Simulation summary

Compound; Space group; Case; Method; Remark; Result; experiment
MoTaW2; P4/mmm, #123; in the TiTaW2 lattice; PBEsol; -; "electronic density of states near the Fermi level (within about 0.2 eV) 0.379 states/eV per atom; mean Fermi velocity ⟨vF⟩ 7.850 10⁵ m/s; direction-averaged Drude plasma frequency 6.949 eV; intraband plasma energy for polarisation parallel to the basal plane 6.903 eV; free-carrier plasma energy in the c direction 7.038 eV; orientation-averaged ρλ product 9.933 10⁻¹⁶ Ω m²"; -
magnesium orthogermanate; P-3m1, #164; -; MACE-MPA-0 (machine-learned potential); -; atomic volume 11.4 A^3/atom; Mg2GeO4 (Fd-3m): volume 10.01 Å³/atom (diffraction)
MgCu4Sn; F-43m; +0.75% uniaxial strain along [110]; PET-OMAD-S (machine-learned potential); -; atomic volume 14.1 A^3/atom; -
MgZnGe2O6; R3, #146; -2.4% uniaxial deformation along [11-20]; PBEsol; -; "lattice parameter c 13.90 Å; density 5.622 g/cm3; average nearest-neighbor distance 1.891 Å; distance from zinc to the closest atom in its first coordination shell 1.974 Å; distance from zinc to the furthest atom in its first coordination sphere 1.994 Å; average strain perpendicular to the loading direction 0.761 %"; -
SbAs7; Pm, #6; biaxial ε∥ = +1%, (100) plane; PBE+D3; doubtful; electronic density of states near the Fermi level (within about 0.2 eV) 0.095 states/eV per atom; -
AuCdPb8; C222, #21; -; PET-OMat-S (machine-learned potential); without LO-TO splitting; maximum zone-center phonon frequency (no LO-TO splitting) 120 cm-1; -
AgF2; -; sheet; r2SCAN; -; "cell parameter along the b axis 5.939 Å; average nearest-neighbor distance 2.086 Å; separation of the outermost nuclei along the surface normal 1.805 Å"; -
TaVN2; P-6, #174; +0.75% uniaxial deformation along [1-100]; PET-OMAD-S (machine-learned potential); -; atomic volume 10.2 A^3/atom; -
Hg4SSeTe2; P2/m, #10; -; PBE; -; "density 9.319 g/cm3; average nearest-neighbor distance 2.914 Å; unit-cell parameter a 7.236 Å; cell parameter along the b axis 4.136 Å; lattice parameter c 7.363 Å; lattice parameter β (conventional cell) 109.1 deg"; -
CrAsBr; P-6m2, #187; in the MoAsBr lattice; rev-vdW-DF2; -; "electronic density of states near the Fermi level (within about 0.2 eV) 1.155 states/eV per atom; spin polarization near the Fermi level 37.43 %; largest on-site spin moment 2.070 μB"; -
niobium diselenide; -; two-dimensional (2D) nanosheet; PBE; -; "average nearest-neighbor distance 2.615 Å; separation of the outermost nuclei along the surface normal 3.356 Å; unit-cell parameter a 3.474 Å; mean distance between the niobium site and the 6 closest atoms 2.615 Å"; -
GeBiGaS4; I-4m2, #119; -; PET-MAD-S 1.6 (machine-learned potential); -; heat of formation -0.27 eV/atom; -